Shear modulus, by material and method

### scheelite CaWO4
| source | value | notes |
|---|---|---|
| HSE06 | 35.7 GPa | calculated |
| AM05 | 31.7 GPa | calculated |
| vdW-DF3-opt2 | 35.8 GPa | calculated |
| r²SCAN0 | 40.2 GPa | calculated |
| PBEsol | 28.71 GPa | calculated |
| experiment | 37.41 GPa | tetragonal, 293 K, Hill average of measured adiabatic single-crystal elastic constants |

### cubic ReO3
| source | value | notes |
|---|---|---|
| r2SCAN | 138 GPa | calculated |
| PBE | 127.8 GPa | calculated |
| PBEsol | 129.8 GPa | calculated |
| SG4 | 131.3 GPa | calculated |
| optB88-vdW | 128.7 GPa | calculated |
| experiment | 125.76 GPa | cubic, 293 K, Hill average from single-crystal elastic constants, resonance |
| experiment | 110.4 GPa | cubic, 300 K, Hill average from single-crystal elastic constants, ultrasonic pulse |

### bixbyite Y2O3
| source | value | notes |
|---|---|---|
| LDA | 67.1 GPa | calculated |
| PBEsol | 64.5 GPa | calculated |
| r2SCAN | 66 GPa | calculated |
| PBE | 62.6 GPa | calculated |
| PBE0 | 68.1 GPa | calculated |
| experiment | 66.3 GPa | single crystal, 295 K, Brillouin spectroscopy |

### jadeite (NaAlSi2O6) (C2/c)
| source | value | notes |
|---|---|---|
| r2SCAN | 88 GPa | calculated |
| r²SCAN+rVV10 | 90 GPa | calculated |
| PBE | 77 GPa | calculated |
| experiment | 84 GPa | clinopyroxene |
| experiment | 85 GPa | single crystal, single-crystal sound velocities |

### calcite CaCO3 (R-3c)
| source | value | notes |
|---|---|---|
| LDA | 34.2 GPa | calculated |
| PBEsol | 32.59 GPa | calculated |
| revPBE | 30.3 GPa | calculated |
| r2SCAN | 33.7 GPa | calculated |
| PBE0 | 34.1 GPa | calculated |
| experiment | 31.81 GPa | calcite, 298 K, Hill average of single-crystal stiffnesses, ultrasonic pulse |

### anorthite (CaAl2Si2O8) (P-1)
| source | value | notes |
|---|---|---|
| r²SCAN+rVV10 | 44 GPa | calculated |
| r2SCAN | 43.7 GPa | calculated |
| experiment | 40 GPa | anorthite, 298 K, average over crystal directions |
| experiment | 38 GPa | Ca-feldspar |

### fcc Cu
| source | value | notes |
|---|---|---|
| r2SCAN | 57.5 GPa | calculated |
| revPBE | 47.53 GPa | calculated |
| SCAN | 59.2 GPa | calculated |
| PBE | 50.55 GPa | calculated |
| PBEsol | 58.83 GPa | calculated |
| experiment | 46 GPa | 298 K, annealed |
| experiment | 45.5 GPa | polycrystal, 291 K, worked, oscillation method |

### delta-YH2 (Fm-3m)
| source | value | notes |
|---|---|---|
| LDA | 53.71 GPa | calculated |
| MACE-MPA-0 (machine-learned potential) | 61.5 GPa | calculated |
| PBEsol | 52.53 GPa | calculated |
| optB88-vdW | 55.43 GPa | calculated |
| r2SCAN | 58 GPa | calculated |
| experiment | 56.6 GPa | polycrystal, resonant ultrasound spectroscopy |

### rock-salt KI
| source | value | notes |
|---|---|---|
| PBEsol | 6.12 GPa | calculated |
| LDA | 7.38 GPa | calculated |
| PBE0 | 5.96 GPa | calculated |
| PBE | 5.67 GPa | calculated |
| BLYP | 5.3 GPa | calculated |
| experiment | 6.01 GPa | rock salt, single crystal, 298 K, Hill average of single-crystal constants, ultrasonic pulse |
| experiment | 6 GPa | - |
| experiment | 5.96 GPa | - |
| experiment | 6.21 GPa | - |

### rutile ZnF2 (P42/mnm)
| source | value | notes |
|---|---|---|
| r2SCAN | 37.6 GPa | calculated |
| PBE0 | 38.8 GPa | calculated |
| LDA | 34.7 GPa | calculated |
| HSE06 | 38.6 GPa | calculated |
| PBEsol | 35.33 GPa | calculated |
| experiment | 39.4 GPa | - |
| experiment | 39.33 GPa | rutile, 298 K, Hill average of single-crystal constants, ultrasonic pulse |

### δ-MoN (P63mc)
| source | value | notes |
|---|---|---|
| MS2 | 225 GPa | calculated |
| LDA | 243 GPa | calculated |
| r2SCAN | 202 GPa | calculated |
| PBE | 211 GPa | calculated |
| OFR2 | 213 GPa | calculated |
| experiment | 190 GPa | ultrasonic sound velocities |

### B1 LiH
| source | value | notes |
|---|---|---|
| PBE | 43 GPa | calculated |
| r2SCAN | 44 GPa | calculated |
| HSE06 | 45.1 GPa | calculated |
| PBE0 | 45 GPa | calculated |
| LDA | 49.06 GPa | calculated |
| experiment | 35.9 GPa | polycrystal, 298 K, 6Li isotope, ultrasound |
| experiment | 35.6 GPa | powder, ultrasonic pulse-echo |
| experiment | 35 GPa | polycrystal, 298 K, 7Li isotope, ultrasound |

### chalcopyrite CdGeAs2
| source | value | notes |
|---|---|---|
| PBE0 | 33.1 GPa | calculated |
| revPBE | 26.3 GPa | calculated |
| HSE06 | 32.4 GPa | calculated |
| PBEsol | 28.9 GPa | calculated |
| LDA | 31.1 GPa | calculated |
| experiment | 29.5 GPa | - |

### Au (Fm-3m)
| source | value | notes |
|---|---|---|
| optB88-vdW | 18.29 GPa | calculated |
| PBE | 19.12 GPa | calculated |
| r2SCAN | 18.57 GPa | calculated |
| PW91 | 21.01 GPa | calculated |
| HSE06 | 23.4 GPa | calculated |
| experiment | 27 GPa | polycrystal, pure, annealed |
| experiment | 28.2 GPa | polycrystal |
| experiment | 27.6 GPa | polycrystal, wire, torsional vibration |

### B2 ZrCo
| source | value | notes |
|---|---|---|
| PBEsol | 37 GPa | calculated |
| r2SCAN | 67 GPa | calculated |
| experiment | 49.2 GPa | polycrystal, 296 K, ultrasonic |

### scheelite LiYF4
| source | value | notes |
|---|---|---|
| PBEsol | 32.6 GPa | calculated |
| r2SCAN | 34 GPa | calculated |
| PBE | 32.6 GPa | calculated |
| PBE0 | 35.5 GPa | calculated |
| LDA | 33.6 GPa | calculated |
| experiment | 32 GPa | - |